Calculations on Mg3Ga12As14 (P3m1, No. 156) with DFT (r2SCAN) yield a V/N of 22.6 Å³ per atom.
With DFT (r2SCAN), we obtain for Ag3TaTe4 (P-43m, No. 215) a V/N of 33.5 Å³ per atom.
Calculations on Cd5(SH)S4Br (Pmn2_1, No. 31) with HSE06+D3 yield a V/N of 22.9 Å³ per atom.
With DFT (r2SCAN), we obtain for Mg3RuGa2 (Immm, No. 71) a V/N of 17.7 Å³ per atom.
Calculations on pyrite-type PdF2 with hybrid DFT (HSE06) yield a V/N of 12.8 Å³ per atom. Measurements on PdF2 (P42/mnm) find a volume of 13.64 Å³/atom (diffraction).
With DFT (r2SCAN), we obtain for Li2Cu2SiTe3Se (Pnma, No. 62) a V/N of 23.5 Å³ per atom.
With DFT (r2SCAN), we obtain for BaSr3N2Br2 (R-3m, No. 166) a V/N of 25.9 Å³ per atom.
Calculations on Mg3Zn12SnSe16 (I-43m, No. 217) with r²SCANh yield a V/N of 24.2 Å³ per atom.
With DFT (r2SCAN), we obtain for Ca5Mg4N6 (P2_1/c, No. 14) a V/N of 14.5 Å³ per atom.
Calculations on Ba2CaLaRu2Ta2O12 (P4_2/nnm, No. 134) with DFT (r2SCAN) yield a V/N of 12.9 Å³ per atom.
Calculations on CsNb16Si4Te16 (I4/m) with r²SCAN+rVV10 yield a V/N of 28.3 Å³ per atom.
Calculations on LuBi3O6 (I-42m, No. 121) with DFT (r2SCAN) yield a V/N of 16.6 Å³ per atom.
With r²SCAN+rVV10, we obtain for BaLa11Sb4Te8 (P4/mmm, No. 123) a V/N of 34.7 Å³ per atom.
Calculations on KCu2AsSe4 (I-42m, No. 121) with r²SCAN+rVV10 yield a V/N of 23.8 Å³ per atom.
Calculations on Na2BiCu4O8 (P21/c) with DFT (r2SCAN) yield a V/N of 12.4 Å³ per atom.
With r²SCAN+U, we obtain for Cu2MoO4 (I41/amd) a V/N of 14.5 Å³ per atom.
Calculations on Sc3B2C3 (Cmmm, No. 65) with DFT (r2SCAN) yield a V/N of 11.4 Å³ per atom.
Calculations on FeNi2Si3 (P-3m1, No. 164) with DFT (r2SCAN) yield a V/N of 10.8 Å³ per atom.
Calculations on Cs3VSe4 (Pnma) with r²SCAN+rVV10 yield a V/N of 37.0 Å³ per atom.
Calculations on ZrSn3O8 (P-421m) with DFT (r2SCAN) yield a V/N of 12.3 Å³ per atom.
With r²SCAN+rVV10, we obtain for NaLi3Cd2In4S10 (P2_1, No. 4) a V/N of 23.8 Å³ per atom.
With HSE06+D3, we obtain for HfP2S6 (R3, No. 146) a V/N of 22.1 Å³ per atom.
Calculations on NiZr2Te4 (C2/m, No. 12) (nonmagnetic calculation) with DFT (r2SCAN) yield a V/N of 26.4 Å³ per atom.
With DFT (r2SCAN), we obtain for BiRhO3 (R3c, No. 161) a V/N of 12.4 Å³ per atom.